DFT results

GGA-PBE predicts that an Al2NP(11-20) slab (space group #156) (7.0 Å film) has a valence band maximum below the vacuum level of 5.3 eV.

DFT-LDA gives the (11-20) surface of Al2PAs (space group R3m) (3.9 Å film) a valence band maximum below the vacuum level of 6.0 eV.

GGA-PBE gives an AlGaO3(100) slab (space group #31) (9.2 Å film) (remark: doubtful: the cells may differ in a second way, such as a distortion that only some of them made, so their differences needn't come from the stated change) a valence band maximum below the vacuum level of 6.8 eV.

vdW-DF2 gives a free-standing 2D crystal of β-gallium monosulfide (space group #194) (3 layers) a valence band maximum below the vacuum level of 6.1 eV. Experiment gives GaS (P63/mmc) an ionisation energy of 6.5 eV.

PBE+D3 gives a theta-aluminum(III) oxide(100) slab (space group #12) (17.4 Å film) a valence band maximum below the vacuum level of 6.8 eV.

PBE+D3(BJ) predicts that a zinc-blende gallium monophosphide(110) slab (3.8 Å film) has a valence band maximum below the vacuum level of 5.6 eV. Experiment gives it an ionisation energy of 6.01 eV ((110) face).

PBE+D3(BJ) gives a free-standing 2D crystal of molybdenum sulfoselenide (space group #6) (1 layer) a valence band maximum below the vacuum level of 5.5 eV.

HSE predicts that a sheet of InGaSSe (space group R3m) (3 layers) (remark: doubtful) has a valence band maximum below the vacuum level of 6.2 eV.

HSE06@PBE gives a cubic lanthanum oxide fluoride(110) slab (space group #216) (8.2 Å film) a valence band maximum below the vacuum level of 6.1 eV.

r2SCAN+D3(BJ) predicts that a cubic boron antimonide(110) slab (3.7 Å film) has a valence band maximum below the vacuum level of 5.0 eV.

GGA-PBEsol predicts that a neutral Te vacancy (site 1 of 4) in a sheet of MoTe4Br (36-atom cell) has a valence band maximum below the vacuum level of 5.0 eV.

GGA-PBE gives a free-standing 2D crystal of HfS6Se2Sn3 a valence band maximum below the vacuum level of 6.4 eV.